Relaxed structures from a DFT study of La on Mo's site in MoTe2 (P63/mmc)

They can include metastable forms and reference structures, such as a clean host or a free molecule. Learned potentials proposed many of the starting structures, and made any amorphous part.

A periodic cell (LaMo17Te36, net moment 1 μB), relaxed in HSE06 with forces of up to 0.14 eV/Å left:
54
Lattice="10.6266 0 0 5.3133 9.2029 0 0 0 14.1809" pbc="T T T"
Te 2.029 0.877 1.612
Te 8.624 0.893 1.633
Te 5.33 0.996 1.649
Te 10.629 4.394 1.617
Te 8.897 7.184 1.715
Te 12.372 7.194 1.654
Te 3.47 4.053 1.799
Te 7.094 4.067 1.818
Te 5.293 7.182 1.824
Mo 6.923 1.947 3.538
Mo 3.713 1.953 3.537
La 10.646 2.052 3.544
Mo 5.257 5.077 3.538
Mo 8.844 5.248 3.54
Mo 12.401 5.307 3.54
Mo 7.201 8.105 3.538
Mo 13.995 8.098 3.538
Mo 10.659 8.207 3.539
Te 3.471 4.052 5.278
Te 7.092 4.067 5.258
Te 5.293 7.181 5.253
Te 5.329 0.995 5.428
Te 8.897 7.183 5.362
Te 12.374 7.193 5.424
Te 2.039 0.872 5.469
Te 8.616 0.888 5.453
Te 10.629 4.399 5.471
Te 3.545 2.047 8.87
Te 7.083 2.047 8.87
Te 10.628 2.044 8.86
Te 5.312 5.111 8.853
Te 8.848 5.111 8.868
Te 12.402 5.112 8.869
Te 7.08 8.173 8.869
Te 10.623 8.179 8.865
Te 14.171 8.178 8.868
Mo 1.774 1.025 10.636
Mo 5.318 1.023 10.637
Mo 8.865 1.028 10.636
Mo 3.555 4.098 10.636
Mo 7.077 4.098 10.636
Mo 10.63 4.092 10.635
Mo 5.316 7.148 10.636
Mo 8.858 7.16 10.636
Mo 12.4 7.163 10.634
Te 3.544 2.046 12.403
Te 7.085 2.046 12.403
Te 10.628 2.045 12.411
Te 5.312 5.111 12.419
Te 8.849 5.111 12.402
Te 12.402 5.113 12.401
Te 7.08 8.173 12.403
Te 10.625 8.177 12.405
Te 14.17 8.177 12.402

A periodic cell (LaMo17Te36, charge -1, net moment 2 μB), relaxed in HSE06:
54
Lattice="10.6266 0 0 5.3133 9.2029 0 0 0 14.1809" pbc="T T T"
Te 2.018 0.879 1.611
Te 8.632 0.895 1.63
Te 10.626 4.386 1.608
Te 5.327 0.994 1.689
Te 8.893 7.179 1.708
Te 12.375 7.187 1.693
Te 3.496 4.064 1.828
Te 7.11 4.071 1.815
Te 5.309 7.192 1.817
Mo 3.677 1.946 3.542
Mo 6.964 1.973 3.542
La 10.648 2.067 3.542
Mo 5.306 5.109 3.542
Mo 8.842 5.254 3.543
Mo 12.382 5.277 3.543
Mo 7.204 8.1 3.541
Mo 14.045 8.114 3.542
Mo 10.637 8.19 3.542
Te 3.496 4.063 5.256
Te 7.109 4.07 5.268
Te 5.31 7.192 5.267
Te 5.326 0.993 5.394
Te 8.892 7.179 5.376
Te 12.377 7.186 5.392
Te 2.02 0.879 5.47
Te 8.633 0.895 5.454
Te 10.626 4.383 5.478
Te 5.311 5.112 8.848
Te 3.545 2.048 8.864
Te 7.081 2.047 8.864
Te 10.627 2.046 8.856
Te 8.848 5.112 8.863
Te 12.402 5.113 8.861
Te 7.08 8.175 8.864
Te 10.624 8.181 8.859
Te 14.17 8.178 8.862
Mo 1.775 1.026 10.632
Mo 5.317 1.023 10.634
Mo 8.863 1.028 10.632
Mo 3.554 4.098 10.632
Mo 7.077 4.098 10.632
Mo 10.63 4.094 10.631
Mo 5.315 7.15 10.631
Mo 8.859 7.161 10.632
Mo 12.399 7.162 10.63
Te 3.544 2.047 12.403
Te 7.083 2.047 12.402
Te 10.627 2.046 12.408
Te 5.312 5.112 12.416
Te 8.849 5.112 12.4
Te 12.402 5.114 12.4
Te 7.08 8.174 12.401
Te 10.625 8.177 12.405
Te 14.169 8.177 12.4

A periodic cell (LaMo17Te36, charge -2, net moment 1 μB), relaxed in HSE06:
54
Lattice="10.6266 0 0 5.3133 9.2029 0 0 0 14.1809" pbc="T T T"
Te 1.999 0.886 1.596
Te 8.649 0.906 1.605
Te 10.623 4.369 1.608
Te 5.339 0.997 1.691
Te 12.385 7.204 1.697
Te 3.47 4.051 1.845
Te 7.092 4.074 1.817
Te 5.303 7.173 1.813
Te 8.878 7.178 1.76
Mo 3.658 1.907 3.542
Mo 6.985 1.979 3.541
La 10.634 2.051 3.543
Mo 5.284 5.101 3.542
Mo 8.856 5.195 3.542
Mo 12.344 5.287 3.543
Mo 7.143 8.145 3.542
Mo 14.068 8.124 3.543
Mo 10.657 8.209 3.542
Te 3.471 4.05 5.24
Te 7.092 4.074 5.266
Te 5.303 7.173 5.273
Te 8.878 7.177 5.324
Te 5.341 0.995 5.392
Te 12.386 7.203 5.388
Te 2.001 0.886 5.487
Te 8.65 0.906 5.478
Te 10.622 4.367 5.479
Te 5.311 5.111 8.847
Te 3.547 2.046 8.863
Te 7.083 2.047 8.863
Te 10.629 2.046 8.856
Te 8.848 5.111 8.861
Te 12.402 5.114 8.861
Te 7.081 8.174 8.862
Te 10.623 8.178 8.856
Te 14.171 8.178 8.861
Mo 1.776 1.024 10.633
Mo 5.318 1.021 10.634
Mo 8.864 1.028 10.633
Mo 3.554 4.097 10.633
Mo 7.077 4.098 10.633
Mo 10.63 4.095 10.633
Mo 5.316 7.148 10.633
Mo 8.858 7.16 10.633
Mo 12.399 7.163 10.632
Te 3.546 2.045 12.405
Te 7.085 2.046 12.405
Te 10.629 2.046 12.409
Te 5.311 5.11 12.42
Te 8.849 5.112 12.404
Te 12.402 5.114 12.403
Te 7.081 8.173 12.405
Te 10.624 8.176 12.41
Te 14.171 8.177 12.403

A periodic cell (LaMo17Te36, charge -1), relaxed in HSE06 with forces of up to 0.17 eV/Å left:
54
Lattice="10.6266 0 0 5.3133 9.2029 0 0 0 14.1809" pbc="T T T"
Te 1.992 0.886 1.61
Te 8.641 0.896 1.613
Te 10.631 4.373 1.627
Te 5.316 1.001 1.675
Te 8.892 7.201 1.726
Te 12.387 7.197 1.692
Te 3.491 4.066 1.823
Te 7.12 4.066 1.83
Te 5.311 7.173 1.806
Mo 3.664 1.941 3.541
Mo 6.957 1.929 3.541
La 10.627 2.042 3.542
Mo 5.296 5.103 3.542
Mo 8.885 5.264 3.542
Mo 12.378 5.28 3.543
Mo 7.173 8.116 3.541
Mo 14.063 8.107 3.542
Mo 10.653 8.215 3.542
Te 3.492 4.066 5.261
Te 7.12 4.065 5.252
Te 5.312 7.172 5.278
Te 5.317 1 5.408
Te 8.892 7.2 5.358
Te 12.389 7.197 5.393
Te 1.994 0.885 5.47
Te 8.641 0.895 5.47
Te 10.631 4.37 5.46
Te 5.313 5.111 8.847
Te 3.544 2.049 8.865
Te 7.082 2.048 8.865
Te 10.627 2.046 8.857
Te 8.85 5.113 8.862
Te 12.401 5.115 8.863
Te 7.081 8.175 8.864
Te 10.624 8.18 8.86
Te 14.173 8.179 8.863
Mo 1.774 1.026 10.632
Mo 5.316 1.024 10.633
Mo 8.862 1.028 10.632
Mo 3.554 4.099 10.632
Mo 7.078 4.098 10.633
Mo 10.63 4.095 10.632
Mo 5.316 7.149 10.632
Mo 8.858 7.161 10.633
Mo 12.399 7.164 10.631
Te 3.543 2.048 12.401
Te 7.083 2.047 12.401
Te 10.627 2.047 12.407
Te 5.313 5.111 12.417
Te 8.85 5.113 12.401
Te 12.402 5.116 12.4
Te 7.081 8.175 12.402
Te 10.626 8.178 12.404
Te 14.172 8.177 12.399

A periodic cell (LaMo17Te36, net moment 3 μB), relaxed in HSE06:
54
Lattice="10.6266 0 0 5.3133 9.2029 0 0 0 14.1809" pbc="T T T"
Te 2.018 0.88 1.619
Te 8.628 0.894 1.611
Te 10.626 4.386 1.627
Te 5.324 0.999 1.692
Te 8.895 7.185 1.71
Te 12.379 7.19 1.694
Te 3.505 4.071 1.81
Te 7.107 4.075 1.81
Te 5.308 7.19 1.818
Mo 3.658 1.96 3.542
Mo 6.968 1.966 3.538
La 10.622 2.039 3.541
Mo 5.301 5.104 3.542
Mo 8.852 5.246 3.541
Mo 12.384 5.256 3.542
Mo 7.203 8.112 3.543
Mo 14.039 8.12 3.546
Mo 10.643 8.193 3.542
Te 3.506 4.069 5.273
Te 7.107 4.072 5.27
Te 5.311 7.189 5.271
Te 5.33 0.997 5.39
Te 8.897 7.18 5.374
Te 12.377 7.183 5.391
Te 2.021 0.878 5.459
Te 8.631 0.892 5.472
Te 10.626 4.378 5.462
Te 3.545 2.046 8.865
Te 7.083 2.048 8.866
Te 10.628 2.046 8.857
Te 5.312 5.111 8.851
Te 8.85 5.113 8.864
Te 12.401 5.114 8.864
Te 7.082 8.176 8.866
Te 10.625 8.179 8.86
Te 14.17 8.178 8.865
Mo 1.774 1.028 10.633
Mo 5.317 1.023 10.632
Mo 8.864 1.03 10.632
Mo 3.553 4.098 10.632
Mo 7.078 4.099 10.633
Mo 10.631 4.094 10.632
Mo 5.316 7.15 10.632
Mo 8.86 7.162 10.632
Mo 12.399 7.164 10.633
Te 3.545 2.047 12.4
Te 7.083 2.047 12.399
Te 10.628 2.047 12.407
Te 5.311 5.112 12.413
Te 8.85 5.113 12.399
Te 12.401 5.115 12.4
Te 7.081 8.176 12.4
Te 10.625 8.18 12.405
Te 14.171 8.178 12.398

A periodic cell (LaMo17Te36, net moment 1 μB), relaxed in DD-RSH-CAM with forces of up to 0.16 eV/Å left:
54
Lattice="10.6266 0 0 5.3133 9.2029 0 0 0 14.1809" pbc="T T T"
Te 2.033 0.876 1.6
Te 8.625 0.894 1.622
Te 5.331 0.997 1.639
Te 10.629 4.399 1.606
Te 12.372 7.196 1.646
Te 8.897 7.184 1.711
Te 3.468 4.052 1.794
Te 7.094 4.065 1.815
Te 5.29 7.184 1.821
Mo 3.714 1.95 3.537
Mo 6.924 1.942 3.538
La 10.651 2.054 3.544
Mo 5.255 5.077 3.538
Mo 8.844 5.246 3.54
Mo 12.398 5.309 3.54
Mo 7.2 8.106 3.537
Mo 13.991 8.103 3.538
Mo 10.66 8.208 3.539
Te 3.469 4.051 5.283
Te 7.092 4.064 5.262
Te 5.291 7.183 5.256
Te 5.331 0.995 5.438
Te 8.897 7.183 5.366
Te 12.375 7.194 5.432
Te 2.044 0.87 5.481
Te 8.616 0.889 5.465
Te 10.629 4.403 5.483
Te 5.312 5.111 8.847
Te 3.545 2.046 8.867
Te 7.083 2.047 8.866
Te 10.627 2.044 8.856
Te 8.847 5.111 8.864
Te 12.401 5.112 8.865
Te 7.079 8.173 8.865
Te 10.623 8.179 8.862
Te 14.171 8.178 8.864
Mo 1.773 1.025 10.636
Mo 5.318 1.023 10.637
Mo 8.865 1.029 10.636
Mo 3.555 4.098 10.636
Mo 7.076 4.098 10.636
Mo 10.63 4.092 10.635
Mo 5.316 7.147 10.636
Mo 8.858 7.16 10.636
Mo 12.4 7.163 10.634
Te 3.544 2.046 12.407
Te 7.085 2.046 12.407
Te 10.627 2.045 12.415
Te 5.312 5.11 12.424
Te 8.848 5.11 12.406
Te 12.402 5.113 12.404
Te 7.079 8.173 12.407
Te 10.624 8.176 12.409
Te 14.17 8.177 12.406

A periodic cell (LaMo17Te36, charge -1), relaxed in DD-RSH-CAM with forces of up to 0.14 eV/Å left:
54
Lattice="10.6266 0 0 5.3133 9.2029 0 0 0 14.1809" pbc="T T T"
Te 2.016 0.879 1.603
Te 8.634 0.898 1.61
Te 10.627 4.394 1.593
Te 5.332 0.992 1.683
Te 8.893 7.174 1.699
Te 12.378 7.189 1.687
Te 3.494 4.062 1.829
Te 7.107 4.068 1.809
Te 5.309 7.196 1.816
Mo 3.677 1.931 3.542
Mo 6.977 1.972 3.542
La 10.633 2.082 3.541
Mo 5.306 5.112 3.543
Mo 8.841 5.25 3.543
Mo 12.373 5.278 3.543
Mo 7.211 8.1 3.541
Mo 14.039 8.124 3.542
Mo 10.637 8.186 3.542
Te 3.494 4.061 5.255
Te 7.107 4.067 5.275
Te 5.31 7.196 5.269
Te 5.331 0.99 5.4
Te 8.893 7.174 5.385
Te 12.378 7.188 5.398
Te 2.016 0.878 5.477
Te 8.635 0.898 5.473
Te 10.626 4.388 5.493
Te 5.311 5.112 8.843
Te 3.546 2.047 8.86
Te 7.081 2.047 8.861
Te 10.628 2.045 8.852
Te 8.848 5.111 8.859
Te 12.402 5.113 8.857
Te 7.081 8.175 8.86
Te 10.624 8.18 8.855
Te 14.169 8.178 8.858
Mo 1.776 1.026 10.633
Mo 5.317 1.023 10.634
Mo 8.863 1.028 10.632
Mo 3.555 4.098 10.632
Mo 7.077 4.099 10.632
Mo 10.631 4.094 10.631
Mo 5.315 7.149 10.631
Mo 8.859 7.16 10.631
Mo 12.399 7.162 10.631
Te 3.544 2.047 12.407
Te 7.084 2.047 12.406
Te 10.628 2.045 12.412
Te 5.312 5.111 12.421
Te 8.849 5.111 12.404
Te 12.402 5.113 12.404
Te 7.081 8.173 12.405
Te 10.625 8.176 12.409
Te 14.169 8.176 12.403

A periodic cell (LaMo17Te36, charge -2, net moment 1 μB), relaxed in DD-RSH-CAM with forces of up to 0.13 eV/Å left:
54
Lattice="10.6266 0 0 5.3133 9.2029 0 0 0 14.1809" pbc="T T T"
Te 2.001 0.885 1.579
Te 8.649 0.906 1.595
Te 10.624 4.374 1.598
Te 5.338 0.995 1.682
Te 12.384 7.204 1.689
Te 3.467 4.048 1.842
Te 7.094 4.073 1.817
Te 5.303 7.176 1.812
Te 8.879 7.179 1.752
Mo 3.653 1.9 3.542
Mo 6.983 1.969 3.541
La 10.642 2.055 3.543
Mo 5.281 5.1 3.542
Mo 8.865 5.201 3.542
Mo 12.342 5.287 3.544
Mo 14.06 8.126 3.543
Mo 7.149 8.152 3.542
Mo 10.657 8.209 3.542
Te 3.468 4.048 5.242
Te 7.094 4.073 5.265
Te 5.303 7.176 5.275
Te 8.879 7.178 5.332
Te 5.339 0.994 5.401
Te 12.385 7.203 5.397
Te 2.003 0.884 5.503
Te 8.65 0.906 5.489
Te 10.624 4.371 5.49
Te 5.31 5.11 8.841
Te 3.546 2.046 8.859
Te 7.083 2.047 8.86
Te 10.629 2.045 8.852
Te 8.848 5.111 8.857
Te 12.401 5.114 8.857
Te 7.08 8.173 8.858
Te 10.623 8.178 8.852
Te 14.171 8.178 8.857
Mo 1.776 1.024 10.633
Mo 5.318 1.021 10.634
Mo 8.863 1.028 10.633
Mo 3.554 4.098 10.633
Mo 7.076 4.098 10.633
Mo 10.63 4.095 10.633
Mo 5.316 7.147 10.633
Mo 8.858 7.16 10.633
Mo 12.399 7.163 10.632
Te 3.545 2.045 12.409
Te 7.085 2.046 12.409
Te 10.629 2.045 12.413
Te 5.311 5.109 12.425
Te 8.848 5.111 12.408
Te 12.402 5.114 12.407
Te 7.08 8.173 12.409
Te 10.623 8.176 12.414
Te 14.171 8.177 12.407

A periodic cell (LaMo17Te36, charge -1), relaxed in DD-RSH-CAM with forces of up to 0.18 eV/Å left:
54
Lattice="10.6266 0 0 5.3133 9.2029 0 0 0 14.1809" pbc="T T T"
Te 2.008 0.888 1.611
Te 8.634 0.897 1.587
Te 10.63 4.367 1.616
Te 5.326 1.004 1.661
Te 8.908 7.189 1.729
Te 12.382 7.185 1.666
Te 3.494 4.064 1.8
Te 7.103 4.071 1.823
Te 5.304 7.189 1.824
Mo 6.947 1.93 3.54
Mo 3.677 1.951 3.541
La 10.615 2.037 3.542
Mo 5.278 5.097 3.542
Mo 8.886 5.242 3.542
Mo 12.386 5.278 3.543
Mo 7.213 8.137 3.541
Mo 13.999 8.119 3.543
Mo 10.68 8.217 3.542
Te 3.495 4.064 5.283
Te 7.102 4.069 5.259
Te 5.306 7.189 5.262
Te 5.327 1.003 5.421
Te 8.909 7.188 5.355
Te 12.382 7.184 5.419
Te 2.01 0.886 5.469
Te 8.635 0.897 5.496
Te 10.63 4.364 5.471
Te 5.314 5.113 8.841
Te 3.545 2.049 8.863
Te 7.083 2.049 8.862
Te 10.628 2.046 8.852
Te 8.849 5.112 8.858
Te 12.402 5.114 8.86
Te 7.081 8.174 8.859
Te 10.622 8.18 8.856
Te 14.172 8.179 8.86
Mo 1.774 1.025 10.632
Mo 5.317 1.023 10.633
Mo 8.863 1.029 10.632
Mo 3.556 4.1 10.632
Mo 7.077 4.1 10.632
Mo 10.629 4.095 10.632
Mo 5.317 7.148 10.632
Mo 8.857 7.16 10.632
Mo 12.399 7.164 10.631
Te 3.544 2.048 12.404
Te 7.085 2.048 12.404
Te 10.628 2.046 12.412
Te 5.314 5.113 12.424
Te 8.849 5.113 12.406
Te 12.403 5.114 12.402
Te 7.081 8.175 12.406
Te 10.624 8.177 12.408
Te 14.172 8.177 12.403

A periodic cell (LaMo17Te36, net moment 3 μB), relaxed in DD-RSH-CAM with forces of up to 0.12 eV/Å left:
54
Lattice="10.6266 0 0 5.3133 9.2029 0 0 0 14.1809" pbc="T T T"
Te 2.02 0.879 1.608
Te 8.627 0.894 1.601
Te 10.626 4.391 1.617
Te 5.324 1 1.683
Te 8.895 7.186 1.704
Te 12.38 7.192 1.687
Te 3.502 4.069 1.809
Te 7.108 4.074 1.807
Te 5.307 7.191 1.815
Mo 3.659 1.956 3.542
Mo 6.969 1.964 3.537
La 10.625 2.042 3.541
Mo 5.301 5.104 3.542
Mo 8.852 5.246 3.542
Mo 12.381 5.259 3.542
Mo 7.203 8.111 3.542
Mo 14.038 8.122 3.546
Mo 10.644 8.194 3.542
Te 3.503 4.067 5.275
Te 7.107 4.07 5.272
Te 5.31 7.19 5.273
Te 5.332 0.997 5.398
Te 8.898 7.18 5.379
Te 12.378 7.184 5.399
Te 2.025 0.876 5.469
Te 8.63 0.891 5.482
Te 10.626 4.381 5.473
Te 5.311 5.111 8.846
Te 3.545 2.046 8.861
Te 7.083 2.047 8.863
Te 10.628 2.045 8.853
Te 8.85 5.112 8.86
Te 12.401 5.114 8.86
Te 7.082 8.176 8.862
Te 10.625 8.179 8.856
Te 14.17 8.178 8.862
Mo 1.774 1.028 10.633
Mo 5.317 1.023 10.632
Mo 8.865 1.03 10.632
Mo 3.554 4.098 10.632
Mo 7.077 4.099 10.633
Mo 10.631 4.094 10.632
Mo 5.316 7.149 10.632
Mo 8.86 7.162 10.632
Mo 12.399 7.163 10.633
Te 3.544 2.047 12.405
Te 7.083 2.047 12.403
Te 10.627 2.046 12.411
Te 5.311 5.112 12.418
Te 8.85 5.113 12.403
Te 12.4 5.114 12.404
Te 7.081 8.176 12.404
Te 10.624 8.179 12.408
Te 14.171 8.178 12.402

A periodic cell (LaMo17Te36, charge +1), relaxed in HSE06 with forces of up to 0.12 eV/Å left:
54
Lattice="10.6266 0 0 5.3133 9.2029 0 0 0 14.1809" pbc="T T T"
Te 2 0.885 1.635
Te 8.618 0.884 1.649
Te 5.302 0.988 1.607
Te 10.624 4.362 1.637
Te 8.92 7.182 1.615
Te 12.352 7.159 1.616
Te 3.494 4.063 1.762
Te 7.132 4.06 1.786
Te 5.309 7.218 1.793
Mo 6.876 1.936 3.503
Mo 3.737 1.974 3.503
Mo 5.293 5.094 3.496
Mo 8.833 5.336 3.509
Mo 12.435 5.307 3.512
Mo 7.29 8.051 3.496
Mo 13.963 8.061 3.499
Mo 10.631 8.183 3.514
La 10.622 2.049 3.581
Te 3.505 4.065 5.248
Te 7.125 4.059 5.222
Te 5.314 7.211 5.208
Te 2.066 0.86 5.418
Te 8.562 0.856 5.418
Te 5.307 0.993 5.407
Te 10.631 4.423 5.441
Te 8.905 7.184 5.398
Te 12.369 7.169 5.405
Te 3.544 2.046 8.874
Te 7.082 2.046 8.875
Te 10.625 2.041 8.864
Te 5.315 5.113 8.859
Te 8.849 5.112 8.874
Te 12.402 5.11 8.871
Te 7.081 8.177 8.874
Te 10.626 8.182 8.875
Te 14.172 8.178 8.873
Mo 1.772 1.026 10.64
Mo 5.316 1.027 10.64
Mo 8.861 1.026 10.641
Mo 3.554 4.098 10.636
Mo 7.079 4.097 10.639
Mo 10.631 4.09 10.636
Mo 5.316 7.151 10.638
Mo 8.857 7.161 10.638
Mo 12.404 7.16 10.635
Te 3.541 2.049 12.402
Te 7.084 2.047 12.404
Te 10.626 2.045 12.413
Te 5.313 5.112 12.415
Te 8.852 5.111 12.4
Te 12.403 5.111 12.4
Te 7.082 8.175 12.403
Te 10.63 8.178 12.396
Te 14.17 8.175 12.403

A periodic cell (LaMo17Te36, atomic moments summing to 0.9 μB), relaxed in HSE06 with forces of up to 0.14 eV/Å left:
54
Lattice="10.6266 0 0 5.3133 9.2029 0 0 0 14.1809" pbc="T T T"
Te 2.033 0.875 1.615
Te 8.624 0.893 1.636
Te 5.331 0.996 1.65
Te 10.629 4.399 1.619
Te 8.897 7.184 1.718
Te 12.372 7.195 1.656
Te 3.468 4.052 1.802
Te 7.093 4.068 1.819
Te 5.292 7.182 1.826
Mo 6.922 1.947 3.537
Mo 3.716 1.953 3.537
La 10.648 2.053 3.545
Mo 5.255 5.076 3.538
Mo 8.842 5.248 3.54
Mo 12.402 5.309 3.54
Mo 7.2 8.104 3.538
Mo 13.994 8.097 3.538
Mo 10.66 8.208 3.539
Te 3.469 4.051 5.275
Te 7.091 4.065 5.255
Te 5.292 7.181 5.251
Te 8.613 0.887 5.449
Te 5.331 0.994 5.426
Te 8.897 7.183 5.358
Te 12.374 7.194 5.422
Te 2.044 0.87 5.466
Te 10.629 4.403 5.469
Te 3.545 2.046 8.872
Te 7.083 2.046 8.872
Te 10.627 2.044 8.864
Te 5.312 5.111 8.858
Te 8.849 5.111 8.87
Te 12.401 5.112 8.87
Te 7.08 8.174 8.871
Te 10.623 8.179 8.868
Te 14.171 8.178 8.87
Mo 1.774 1.026 10.636
Mo 5.318 1.023 10.637
Mo 8.864 1.028 10.636
Mo 3.554 4.097 10.636
Mo 7.078 4.097 10.636
Mo 10.63 4.092 10.636
Mo 5.316 7.149 10.636
Mo 8.858 7.16 10.636
Mo 12.4 7.163 10.635
Te 3.544 2.046 12.402
Te 7.084 2.046 12.402
Te 10.627 2.045 12.408
Te 5.312 5.111 12.414
Te 8.849 5.111 12.401
Te 12.401 5.113 12.4
Te 7.08 8.174 12.402
Te 10.625 8.177 12.404
Te 14.17 8.177 12.401

A periodic cell (LaMo17Te36, charge -1, atomic moments summing to 1.8 μB), relaxed in HSE06:
54
Lattice="10.6266 0 0 5.3133 9.2029 0 0 0 14.1809" pbc="T T T"
Te 2.021 0.878 1.613
Te 8.629 0.894 1.631
Te 10.626 4.387 1.612
Te 5.326 0.995 1.692
Te 8.894 7.181 1.712
Te 12.376 7.186 1.695
Te 3.496 4.064 1.828
Te 7.11 4.073 1.818
Te 5.31 7.192 1.819
Mo 3.675 1.95 3.541
Mo 6.962 1.972 3.542
La 10.648 2.064 3.541
Mo 5.304 5.108 3.542
Mo 8.844 5.255 3.542
Mo 12.384 5.274 3.542
Mo 7.203 8.101 3.54
Mo 14.044 8.112 3.541
Mo 10.639 8.191 3.541
Te 3.495 4.063 5.256
Te 7.11 4.072 5.265
Te 5.31 7.192 5.265
Te 5.325 0.993 5.391
Te 8.893 7.181 5.37
Te 12.377 7.185 5.388
Te 2.022 0.877 5.468
Te 8.63 0.894 5.452
Te 10.625 4.384 5.473
Te 3.545 2.047 8.866
Te 7.081 2.047 8.866
Te 10.627 2.045 8.86
Te 5.311 5.112 8.853
Te 8.848 5.112 8.865
Te 12.401 5.113 8.864
Te 7.08 8.176 8.866
Te 10.624 8.181 8.862
Te 14.17 8.179 8.865
Mo 1.775 1.027 10.633
Mo 5.317 1.024 10.634
Mo 8.862 1.028 10.632
Mo 3.553 4.098 10.633
Mo 7.078 4.098 10.633
Mo 10.63 4.095 10.632
Mo 5.315 7.151 10.632
Mo 8.858 7.161 10.632
Mo 12.399 7.162 10.631
Te 3.544 2.047 12.401
Te 7.083 2.046 12.401
Te 10.627 2.046 12.405
Te 5.312 5.112 12.412
Te 8.849 5.112 12.399
Te 12.402 5.114 12.399
Te 7.081 8.175 12.4
Te 10.625 8.177 12.403
Te 14.169 8.177 12.399

A periodic cell (LaMo17Te36, charge -2, atomic moments summing to 0.9 μB), relaxed in HSE06:
54
Lattice="10.6266 0 0 5.3133 9.2029 0 0 0 14.1809" pbc="T T T"
Te 2.006 0.883 1.603
Te 8.648 0.906 1.611
Te 10.621 4.374 1.607
Te 5.345 0.998 1.696
Te 12.386 7.207 1.701
Te 3.466 4.05 1.845
Te 7.088 4.076 1.815
Te 5.301 7.171 1.814
Te 8.875 7.174 1.771
Mo 3.666 1.911 3.541
Mo 6.988 1.989 3.541
La 10.638 2.053 3.543
Mo 5.282 5.097 3.541
Mo 8.85 5.181 3.542
Mo 12.342 5.289 3.542
Mo 7.135 8.143 3.542
Mo 14.075 8.126 3.542
Mo 10.657 8.207 3.542
Te 3.467 4.049 5.238
Te 7.088 4.076 5.267
Te 5.301 7.171 5.271
Te 8.875 7.173 5.314
Te 5.345 0.997 5.388
Te 12.387 7.206 5.383
Te 2.008 0.882 5.479
Te 8.65 0.906 5.471
Te 10.621 4.372 5.479
Te 3.546 2.046 8.865
Te 7.083 2.046 8.865
Te 10.629 2.045 8.859
Te 5.311 5.111 8.852
Te 8.849 5.111 8.863
Te 12.401 5.114 8.863
Te 7.081 8.174 8.864
Te 10.623 8.178 8.859
Te 14.171 8.178 8.863
Mo 1.776 1.024 10.634
Mo 5.318 1.021 10.634
Mo 8.863 1.027 10.633
Mo 3.553 4.096 10.634
Mo 7.078 4.097 10.634
Mo 10.63 4.095 10.633
Mo 5.316 7.149 10.634
Mo 8.858 7.16 10.633
Mo 12.399 7.163 10.632
Te 3.545 2.045 12.404
Te 7.085 2.046 12.404
Te 10.628 2.045 12.408
Te 5.311 5.11 12.416
Te 8.849 5.112 12.403
Te 12.401 5.114 12.403
Te 7.081 8.174 12.404
Te 10.624 8.176 12.407
Te 14.17 8.177 12.402

A periodic cell (LaMo17Te36, charge -3), relaxed in HSE06:
54
Lattice="10.6266 0 0 5.3133 9.2029 0 0 0 14.1809" pbc="T T T"
Te 1.969 0.894 1.607
Te 8.631 0.896 1.613
Te 10.612 4.33 1.609
Te 5.304 1.002 1.749
Te 3.498 4.066 1.841
Te 7.092 4.072 1.821
Te 5.299 7.178 1.823
Te 8.859 7.162 1.778
Te 12.373 7.166 1.756
Mo 3.589 1.958 3.553
Mo 6.998 1.988 3.552
La 10.608 2.031 3.553
Mo 5.303 5.11 3.553
Mo 8.856 5.17 3.551
Mo 12.345 5.194 3.552
Mo 14.079 8.136 3.555
Mo 7.133 8.151 3.553
Mo 10.624 8.182 3.552
Te 3.497 4.066 5.265
Te 7.093 4.072 5.281
Te 5.301 7.177 5.286
Te 8.86 7.161 5.324
Te 5.304 1 5.355
Te 12.371 7.164 5.35
Te 1.97 0.893 5.498
Te 8.629 0.894 5.496
Te 10.612 4.328 5.498
Te 3.546 2.048 8.866
Te 7.082 2.048 8.868
Te 10.628 2.047 8.864
Te 5.313 5.114 8.854
Te 8.85 5.113 8.865
Te 12.402 5.114 8.865
Te 7.082 8.176 8.866
Te 10.624 8.18 8.863
Te 14.17 8.179 8.866
Mo 1.778 1.025 10.638
Mo 5.316 1.024 10.64
Mo 8.86 1.027 10.638
Mo 3.553 4.097 10.639
Mo 7.08 4.098 10.638
Mo 10.63 4.098 10.639
Mo 5.316 7.152 10.638
Mo 8.857 7.16 10.638
Mo 12.4 7.162 10.637
Te 3.545 2.047 12.412
Te 7.084 2.047 12.411
Te 10.629 2.046 12.412
Te 5.314 5.112 12.422
Te 8.85 5.114 12.411
Te 12.402 5.115 12.41
Te 7.082 8.176 12.411
Te 10.625 8.178 12.414
Te 14.17 8.178 12.409

A periodic cell (LaMo17Te36, charge -1), relaxed in HSE06 with forces of up to 0.11 eV/Å left:
54
Lattice="10.6266 0 0 5.3133 9.2029 0 0 0 14.1809" pbc="T T T"
Te 2.047 0.882 1.614
Te 8.635 0.897 1.634
Te 5.354 0.998 1.636
Te 10.644 4.401 1.616
Te 12.387 7.215 1.648
Te 3.443 4.037 1.815
Te 7.093 4.07 1.832
Te 5.293 7.17 1.837
Te 8.899 7.186 1.77
Mo 3.754 1.935 3.54
Mo 6.914 1.954 3.54
La 10.661 2.058 3.541
Mo 5.236 5.06 3.541
Mo 8.866 5.199 3.541
Mo 12.401 5.342 3.542
Mo 7.162 8.142 3.542
Mo 14.006 8.087 3.542
Mo 10.694 8.231 3.541
Te 7.093 4.069 5.248
Te 5.293 7.169 5.248
Te 3.444 4.036 5.268
Te 8.9 7.185 5.313
Te 8.634 0.897 5.449
Te 5.355 0.997 5.445
Te 12.387 7.214 5.435
Te 2.049 0.882 5.467
Te 10.643 4.4 5.469
Te 3.545 2.047 8.867
Te 7.083 2.047 8.866
Te 10.627 2.046 8.859
Te 5.311 5.112 8.852
Te 8.847 5.112 8.864
Te 12.401 5.114 8.866
Te 7.079 8.174 8.865
Te 10.621 8.18 8.863
Te 14.172 8.18 8.864
Mo 1.774 1.025 10.632
Mo 5.318 1.023 10.634
Mo 8.864 1.029 10.632
Mo 3.553 4.098 10.633
Mo 7.077 4.098 10.633
Mo 10.629 4.095 10.632
Mo 5.315 7.149 10.633
Mo 8.856 7.16 10.632
Mo 12.399 7.165 10.631
Te 3.544 2.047 12.4
Te 7.086 2.047 12.401
Te 10.627 2.046 12.406
Te 5.312 5.111 12.413
Te 8.848 5.112 12.4
Te 12.401 5.115 12.397
Te 7.079 8.175 12.401
Te 10.623 8.176 12.403
Te 14.17 8.178 12.399
